Benchmark for Hf2S (P63/mmc)

### Lattice constant c
| source | value | notes |
|---|---|---|
| PBEsol | 11.67 Å | calculated |
| r2SCAN | 11.74 Å | calculated |
| PBE | 11.8 Å | calculated |
| measured | 11.788 Å | hexagonal |
| measured | 11.79 Å | X-ray diffraction |

### Lattice constant a
| source | value | notes |
|---|---|---|
| PBE | 3.383 Å | calculated |
| PBEsol | 3.345 Å | calculated |
| r2SCAN | 3.382 Å | calculated |
| measured | 3.374 Å | hexagonal |

### Density
| source | value | notes |
|---|---|---|
| rev-vdW-DF2 | 11.39 g/cm³ | calculated |
| HSE06+D3 | 11.75 g/cm³ | calculated |
| r²SCAN+rVV10 | 11.22 g/cm³ | calculated |
| r²SCAN+D4 | 11.17 g/cm³ | calculated |
| r2SCAN | 11.11 g/cm³ | calculated |
| optB86b-vdW | 11.24 g/cm³ | calculated |
| PBEsol | 11.39 g/cm³ | calculated |
| PBE | 11.02 g/cm³ | calculated |
| measured | 11 g/cm³ | x-ray |